Task: estimate the vdW-DF-cx result for a (110)-oriented surface of Na₂HgO₂ in I4/mmm (t_film = 7.4 Å).
Answer: electron affinity 2.6 eV

Q: What does PBE give for a (001) thin film of ScN (thickness ~9 Å, Y replacing the outermost Sc atoms)?
A: The electron affinity is 2.1 eV.

Q: What does rVV10 give for an atomically thin sheet of Sn₂AsPCl₂ in Pm (1 monolayer) (remark: doubtful)?
A: The electron affinity is 4.5 eV.

Q: What does LDA give for a sheet of W2SSe3 in P2/m (1 layer) (remark: doubtful)?
A: The electron affinity is 3.7 eV.

Task: estimate the r2SCAN result for an atomically thin sheet of ordered Sn₀.₅Ge₀.₅Se₀.₅Te₀.₅ in Pmc2₁ (1 monolayer) (remark: doubtful).
Answer: electron affinity 3.3 eV

Task: estimate the WC result for the (001) surface of HfGeO4 in P2/c (7.4 Å film).
Answer: electron affinity 3.0 eV

Q: What does HSE06@PBE give for a sheet of BiSbS3 in R3m (3 layers) (remark: doubtful)?
A: The electron affinity is 5.2 eV.

Q: What does HSE06@PBE give for a neutral vacancy on the Hf sublattice (next to 4 S and 2 Se) in a sheet of HfSSe (27-site supercell) (remark: doubtful)?
A: The electron affinity is 4.3 eV.

Task: estimate the PBE+D2 result for an atomically thin sheet of As₂S₃ in P1̄ (2-layer stack).
Answer: electron affinity 3.6 eV

Task: estimate the PBE+D3(BJ) result for an atomically thin sheet of ordered InSe₀.₅S₀.₅ in C2/m (1 monolayer).
Answer: electron affinity 3.7 eV

Task: estimate the PBE0@PBE result for a (110)-oriented surface of cubic ZnSe (t_film = 12.0 Å).
Answer: electron affinity 3.3 eV
Experimentally, the (110) surface of ZnSe (F-43m) has an electron affinity of 4.12 eV ((110) face, photoemission ionisation energy minus band gap).

Q: What does PBE give for a (001)-oriented surface of monoclinic HfO₂ in P2₁/c (t_film = 5.2 Å)?
A: The electron affinity is 2.7 eV.
Experimentally, HfO2 (phase not stated) has an electron affinity of 2.7 eV.

Q: What does HSE06@PBE give for an atomically thin sheet of GeSb₂Se₂Te₂ (remark: doubtful)?
A: The electron affinity is 3.9 eV.

Q: What does PBE give for a (10-10) film of CdTe (about 12 Å thick)?
A: The electron affinity is 4.1 eV.

Task: estimate the HSE06+D3(BJ) result for a (112̄0)-oriented surface of ordered AlP₀.₅As₀.₅ in R3m (t_film = 7.9 Å).
Answer: electron affinity 4.0 eV

Task: estimate the r2SCAN result for a neutral Se-on-S antisite (site 3 of 5) in a sheet of TiSn₃S₇Se (36-site supercell).
Answer: electron affinity 5.9 eV

Task: estimate the PBE result for a (110)-oriented surface of ordered Sc₀.₅Al₀.₅N in P4/mmm (t_film = 12.8 Å).
Answer: electron affinity 2.3 eV

Task: estimate the PBEsol result for a (112̄0)-oriented surface of In₂NAs in P3m1 (t_film = 3.9 Å).
Answer: electron affinity 3.8 eV

Q: What does HSE06@PBE give for a (112̄0)-oriented surface of ordered Cd₀.₅Zn₀.₅Se in R3m (t_film = 6.2 Å)?
A: The electron affinity is 3.7 eV.

Q: What does LDA give for a sheet of PbSe in Cmcm (2 layers)?
A: The electron affinity is 3.7 eV.
Experiment gives PbSe (Fm-3m) an electron affinity of 4.2 eV.

Q: What does PBE give for the (100) surface of Ruddlesden–Popper Cs2CdCl4 in I4/mmm (10.8 Å film)?
A: The electron affinity is 2.8 eV.

Task: estimate the HSE06@PBE result for a (112̄0)-oriented surface of ordered ZnS₀.₅Se₀.₅ in R3m (t_film = 7.8 Å).
Answer: electron affinity 3.3 eV

Task: estimate the PBE+D3 result for a (110)-oriented surface of Cs₂LiCl₃ in Cmcm (t_film = 4.2 Å).
Answer: electron affinity 1.3 eV

Task: estimate the WC result for a (101̄1)-oriented surface of quartz-type GeO₂ (t_film = 10.5 Å).
Answer: electron affinity 6.5 eV

Q: What does LDA give for an atomically thin sheet of 2H-GaS (1 monolayer)?
A: The electron affinity is 3.9 eV.

Q: What does PBEsol give for the (110) surface of tetragonal zircon BiVO4 in I41/amd (7.7 Å film)?
A: The electron affinity is 5.3 eV.

Task: estimate the PBEsol result for a (0001)-oriented surface of Bi₂O₃ in R3̄c (t_film = 9.2 Å).
Answer: electron affinity 2.0 eV

Task: estimate the PBEsol result for the (11-20) surface of GaBP2 in R3m (7.1 Å film).
Answer: electron affinity 4.7 eV

Q: What does PBEsol give for a sheet of Bi2InSbTe6 (remark: doubtful)?
A: The electron affinity is 5.0 eV.

Task: estimate the LDA result for a (010)-oriented surface of AgTlTe in Pnma (t_film = 9.7 Å).
Answer: electron affinity 3.9 eV

Task: estimate the PBEsol result for a (001)-oriented surface of SnOS in P2₁3 (t_film = 8.6 Å).
Answer: electron affinity 5.3 eV

Q: What does r2SCAN give for a (001)-oriented surface of ZnS in P4₂/mnm (t_film = 7.6 Å)?
A: The electron affinity is 3.3 eV.
As measured, ZnS (zincblende, F-43m) has an electron affinity of 3.9 eV.